First-principles data

According to GGA-PBEsol, Na₃Li₃CdBr₈ [C2/m, monoclinic] (remark: doubtful) has an orientationally averaged effective hole mass (harmonic average) of 1.465 m_e.
Experiment gives SiC (P63mc) a volume of 10.36 Å³/atom (6-layer polytype, diffraction). At the Vashishta (force field) level, 6H-silicon carbide (started as P63mc (form 2)) shows an atomic volume of 10.3 Å³ per atom.
At the PW91 level, CsGaOSe [Pmm2, orthorhombic] (remark: doubtful: it includes the strain energy of another functional's geometry) shows a formation energy of -1.08 eV per atom.
At the MACE-MPA-0 (machine-learned potential) level, AgSbSeTe [P3m1] (+2% biaxial strain in the (0001) plane) shows an E_strained − E_unstrained of 4.566 meV atom⁻¹ and an average of the two in-plane principal stresses (tension taken as positive) of 1.327 GPa.
According to r2SCAN+rVV10, baddeleyite-type hafnium oxide (+1.2% biaxial strain in the (001) plane) (remark: doubtful) has an orientationally averaged effective hole mass (harmonic average) of 2.418 m_e.
At the GGA-PBEsol level, Ru₂PtAgAl [I4mm, tetragonal] shows an atomic volume of 14.3 Å³ per atom.
According to GGA-PBEsol, rhodochrosite (manganese carbonate) has a net spin moment of 0.00 Bohr magnetons per atom.
According to r²SCAN, SrLaMn3O7 [P21] has a maximum local spin moment of 3.670 μB.
According to revPBE, ordered Si₀.₅Sn₀.₅ [C2/c, monoclinic] (+0.5% biaxial strain in the (001) plane) has a calculated band gap of 0.21 eV.
At the PET-OMat-S (machine-learned potential) level, Ag3In5 [Amm2] shows an atomic volume of 23.0 Å³ per atom.
At the HSE06@PBE level, BeZnSe₂ [P3m1, trigonal] (+3% shear strain between [1-100] and [0001]) shows a calculated band gap of 3.33 eV.
In experiments on MgO (Fm-3m) at ambient pressure, the volume is 9.34 Å³/atom (300 K, diffraction). At the rigid-ion Morse (force field) level, MgO [Fm-3m] (at 6 GPa) shows an atomic volume of 9.2 Å³ per atom.
At the GGA-PBE level, Ta₂CrC₃ [Immm, orthorhombic] (+1% biaxial strain in the (001) plane) shows a DOS within ~0.2 eV of E_F of 0.263 states/eV per atom, a spin polarisation in the vicinity of the Fermi level of -0.61 % and a maximum local spin moment of 2.466 μB.
At the CHGNet 0.3.0 (machine-learned potential) level, ordered Hf₀.₂₅Zr₀.₂₅Ti₀.₅O₂ [C2/m, monoclinic] (-2.25% uniaxial strain along [001]) shows an E_strained − E_unstrained of 2.399 meV atom⁻¹ and a uniaxial stress σ (positive in tension) of -2.737 GPa.
According to optB88-vdW, SnGe3S2Se2 [Pm] has an atomic volume of 24.8 Å³ per atom.
At the LDA level, Zn₃CS [Pmmm, orthorhombic] shows a DOS within ~0.2 eV of E_F of 0.072 states/eV per atom.